At the PBE level, orthorhombic hafnium germanate (space group Cmmm) shows a volume of 11 Å³ per atom. In experiments on HfGeO4 (I41/a), the volume is 10.34 Å³/atom (diffraction).